DFT results

Compound, Space group, Case, Method, Result, measured
Ti2GeSSe5, P3m1, -, DFT (LDA), ΔEf -0.85 eV atom⁻¹, -
BaCdO2, R-3m, -, PET-OMAD-S (machine-learned potential), c44 36.02 GPa; isotropic Poisson ratio (VRH) 0.398; polycrystalline longitudinal elastic wave velocity vl 4.125 km/s; S-wave velocity of the polycrystalline material 1.696 km/s; Debye characteristic temperature from elastic data 225.5 K, -
Mn, R-3m, +2% biaxial strain parallel to (0001), PET-OMAD-S (machine-learned potential), volume 10.6 Å^3/atom, "unstrained Mn (I-43m): volume 12.21 Å³/atom (298 K, diffraction)"
Al3P2As, I-4m2, +1% biaxial strain parallel to (001), DFT (r2SCAN), volume 21.5 Å^3/atom, -